DFT results

At the r²SCAN level, Hf2SnSiO8 [I-4m2] (-1.5% biaxial strain in the (110) plane) shows a volume per atom of 12 Å^3/atom.
According to r²SCAN, a two-dimensional crystal of SnSb2Te4 has an electron affinity χ of 4.2 eV.
According to mBJ, ZrCoBi [#216] (remark: doubtful) has a hole conductivity effective mass (directional harmonic mean) of 1.303 m_e.
As measured, unstrained HfO2 (monoclinic, P21/c) has a smallest direct gap of 5.61 eV (powder, 300 K, diffuse reflectance). At the HSEsol level, rutile hafnia (uniaxial strain ∥ [100]: +2.4%) shows a calculated direct band gap of 5.486 eV.
At the r²SCAN level, HfTiO4 (hafnium titanate) [#4] (remark: doubtful) shows a hole conductivity effective mass (directional harmonic mean) of 3.500 m_e.
According to GGA-PBEsol, μ-Nb6Co7 [#166] (+2% (0001) biaxial strain) has a volume per atom of 14 Å^3/atom.
As measured, ZnSnO3 (R3c) has a band gap of 3.4 eV. According to rev-vdW-DF2, ZnSnO3 (zinc metastannate) [#161] has a calculated direct band gap of 0.947 eV.
According to GGA-PBE, YNi9In2 [#127] has a volume per atom of 14 Å^3/atom.
When SrO (Fm-3m) at ambient pressure is measured, the band gap is 5.7 eV. According to WC, rocksalt strontium oxide [#225] (under 2 GPa pressure) has a calculated Eg of 3.2 eV.
Experimentally, unstrained Fe2Se3O9 (P63/m) has a volume of 14.04 Å³/atom (293 K, diffraction). According to GGA-PBEsol, Fe2Se3O9 [#176] (uniaxial strain ∥ [0001]: -1.5%) (remark: not the ground state) has a volume per atom of 14 Å^3/atom.
At the HSE06@PBE level, MgZnSn2O6 [#146] (+1% (11-20) biaxial strain) shows a calculated direct band gap of 3.538 eV.
According to GGA-PBE, IrNi3Si4 [#6] (+2% (100) biaxial strain) (remark: doubtful) has an E(ε) − E(0) of 7.171 meV/atom.
According to r²SCAN, MgZn2O3 [#164] (under 6 GPa pressure) has a mean high-frequency relative permittivity of 4.068.
According to GGA-PBE, TaNb5P6 [#155] (under 3 GPa pressure) has a unit-cell parameter a of 5.722 Å, a lattice parameter c of 19.99 Å, a ρ_calc of 7.306 g/cm³, an avg. NN distance rNN of 2.532 Å and an average of the 6 shortest interatomic distances from the P site of 2.532 Å.
According to MACE-MPA-0 (machine-learned potential), Co2FeSi [Fm-3m] has a compression modulus of 233 GPa.
According to GGA-PBE, InAlBi2 [R3m] (on the lattice of InAlSb2) has a calculated Eg of 0.0 eV.